Computed values

DFT-HSE06 run on cesium niobate in P4mm, No. 99 finished: volume per atom = 18.1 A^3/atom; vs experimental value: CsNbO3 (P21/c): volume = 18.67 Å³/atom (diffraction)